Ir1 Mo1 Si1 (space group Imma), in the MoIrAl lattice | HISS | theoretical energy band gap 0.00 eV
ordered BaMg0.25Zn0.75Ge (space group I-42m) | DFT (r2SCAN) | volume per atom 26.9 Å³/atom
Ag1 Ca1 Se4 Sr1 Y1 (space group P2/m), +1.6% (001) biaxial strain | hybrid DFT (HSE06) | theoretical energy band gap 1.90 eV
Ag1 In1 O8 Te2 (space group C2/m), +1.5% (001) biaxial strain | DFT (PBEsol) (remark: doubtful: it relaxed to a cell whose proportions differ from the given one's by over 8%) | lowest ω_opt(Γ) (< 0 if imaginary) 55.51 cm⁻¹
Ca1 Cu2 Pt1 (space group R3m) | hybrid DFT (HSE06) (remark: without LO-TO splitting) | highest optical phonon frequency at Γ 230 cm⁻¹
ordered BaGaTa0.5Nb0.5O5 (space group P-1) | DFT-LDA | me* 0.90 mₑ
Al1 Y3 Zn2 (space group P4/mmm) | GAM | ΔHf -0.28 eV/atom
Al2 La1 Si2 (space group P-3m1) | PET-MAD-S 1.6 (machine-learned potential) (remark: without LO-TO splitting) | highest optical phonon frequency at Γ 368 cm⁻¹
double perovskite NaLa2TaO6, +1.5% shear, axes [010] and [100] | DD-RSH-CAM | theoretical smallest direct gap 7.284 eV
P1 Se1 Sn1 (space group Immm) | PET-OMat-S (machine-learned potential) | ΔHf 0.02 eV/atom
Mo3Cu (space group Immm) | hybrid DFT (HSE06) | near-Fermi-level density of states (DOS, window half-width ≈ 0.2 eV) 0.599 states/eV per atom | average band velocity magnitude at EF 5.176 10⁵ m/s
CsTl2I3 (space group P-3m1) | DFT-LDA | lowest ω_opt(Γ) (< 0 if imaginary) 37.81 cm⁻¹
Cd1 Cl2 F1 Tl1 (space group P21/m) | rVV10 | ΔHf -1.54 eV/atom
ordered KLiTe0.75Se0.25 (space group Pm) | DFT (PBEsol) | volume per atom 26.8 Å³/atom
Au4 In5 Mg3 (space group P-43m) | rev-vdW-DF2 | volume per atom 23.3 Å³/atom
Ag1 Al1 S2 (space group P3m1), +0.5% (10-10) biaxial strain | SCAN+rVV10 | volume per atom 18.1 Å³/atom [lab value: unstrained Ag1 Al1 S2 (P3m1): volume 18.14 Å³/atom (diffraction)]
Cd2 Cu1 Ga1 Te4 (space group I-42m) | r2SCAN+D3(BJ)-ATM | volume per atom 30.7 Å³/atom
ordered Y3Zn0.5Hg1.5In (space group I4mm) | PET-OMat-S (machine-learned potential) | S-wave velocity of the polycrystalline material 1.756 km/s | Debye temperature derived from elastic moduli 198.5 K
Ca3 O5 Si1 (space group P-43m) | DFT (PBEsol) | me* 0.44 mₑ
Mg2Zn3Al (space group R-3m) | PET-MAD-S 1.6 (machine-learned potential) | volume per atom 16.5 Å³/atom
Be1 Cd1 P4 Sn2 (space group I-4) | DFT (r2SCAN) | theoretical smallest direct gap 1.191 eV
C4 Cr2 Si1 Zr1 (space group P3m1), in the TiCr2SiC4 lattice | DFT (r2SCAN) | mean distance to the closest neighbouring atom 1.901 Å | average distance from the Zr site to its 4 nearest neighbors 2.105 Å
Mo1 N3 Ta2 (space group R32), +2% strain along the [0001] axis, no transverse cell relaxation | HISS | near-Fermi-level density of states (DOS, window half-width ≈ 0.2 eV) 0.318 states/eV per atom | E_strained − E_unstrained 11.21 meV per atom | axial stress under uniaxial loading (tensile positive) 16.89 GPa
Al2 Mo1 (space group Pmmn), in the TiAl2 lattice | DFT (PBEsol) | near-Fermi-level density of states (DOS, window half-width ≈ 0.2 eV) 0.573 states/eV per atom | Drude ħω_p (rms average over x, y and z) 4.864 eV | directionally averaged resistivity–mean free path product 12.24 10⁻¹⁶ Ω m²
NaAuF2 (space group P63/mmc) | hybrid DFT (HSE06) | theoretical smallest direct gap 2.100 eV | mh* (harmonic average over directions) 1.450 mₑ | median photon energy of the optical transitions 6.864 eV
Co2Zn2Ge (space group P-3m1) | optB88-vdW | ΔHf -0.08 eV/atom
ordered GaP0.5Sb0.5 (space group Pmn21) | DFT (PBEsol) (remark: without LO-TO splitting) | highest optical phonon frequency at Γ 348 cm⁻¹
Zr3VIn2C2 (space group P3m1) | PBEsol+DMFT | largest local d moment surviving at long times in the paramagnet 0.379 Bohr magnetons | largest instantaneous d-shell magnetic moment 1.889 Bohr magnetons | quasiparticle mass enhancement 1.256
TaPt (space group P4/mmm) | DFT (r2SCAN) | ΔHf -0.69 eV/atom
Ag4 Au4 Ge1 (space group I4/mmm) | DFT (r2SCAN) (remark: doubtful) | near-Fermi-level density of states (DOS, window half-width ≈ 0.2 eV) 0.244 states/eV per atom
Au1 Sb1 Sn1 (space group F-43m) | PET-OMat-S (machine-learned potential) (remark: without LO-TO splitting) | highest optical phonon frequency at Γ 90 cm⁻¹
HfRhPtIn (space group I-4m2) | vdW-DF-cx | theoretical energy band gap 0.00 eV